Calculated properties

We ran PBEsol on LaAuSi (No. 119) and found that its bulk resistivity at room temperature is 82.8 uOhm cm.
We ran PBEsol on Ta3VC2 (No. 6) and found that its bulk resistivity at room temperature is 22.1 uOhm cm.
When LaAuZn2Ge (No. 44) is calculated with r2SCAN, the bulk resistivity at room temperature is 22.3 uOhm cm.
When TiNbSiC (No. 187) (constrained to the TiNbGaC lattice) is calculated with r2SCAN, the bulk resistivity at room temperature is 31.2 uOhm cm.
When MgLu2Zn (P4/mmm) (on the lattice of MgLa2Zn) is calculated with r2SCAN, the bulk resistivity at room temperature is 32.1 uOhm cm.
We ran r2SCAN on ZrNiAuAl (No. 164) and found that its bulk resistivity at room temperature is 37.8 uOhm cm.
When ZrTaRu2 (No. 225) is calculated with PBEsol (remark: doubtful: two programs disagree under PBEsol), the bulk resistivity at room temperature is 34.4 uOhm cm.
We ran r2SCAN on Ti4LiAg (No. 123) and found that its bulk resistivity at room temperature is 41.4 uOhm cm.
We ran PBEsol on Nb2TaVC2 (Cm) and found that its bulk resistivity at room temperature is 23.2 uOhm cm.
When TiNb5N6 (No. 155) is calculated with r2SCAN, the bulk resistivity at room temperature is 30.6 uOhm cm.
Measurements on ZrAs (P63/mmc) at ambient pressure find a resistivity of 393 μΩ cm (powder, 300 K, four-lead). When TiP-type ZrAs (P63/mmc) (at 2.5 GPa) is calculated with r2SCAN, the bulk resistivity at room temperature is 34.0 uOhm cm.
We ran PBEsol on VP (Pnma) (remark: doubtful) and found that its bulk resistivity at room temperature is 56.2 uOhm cm.
When Si2CGe (No. 186) (-2.25% biaxial strain parallel to (0001)) is calculated with PBEsol, the bulk resistivity at room temperature is 36.9 uOhm cm.
We ran PBEsol on Zr2CN (No. 194) and found that its bulk resistivity at room temperature is 43.3 uOhm cm.
When ZrTiGe2Si2 (No. 5) is calculated with r2SCAN, the bulk resistivity at room temperature is 15.2 uOhm cm.
We ran r2SCAN on Sr2LiSi (No. 38) (constrained to the Sr2CuSi lattice) and found that its bulk resistivity at room temperature is 106.6 uOhm cm.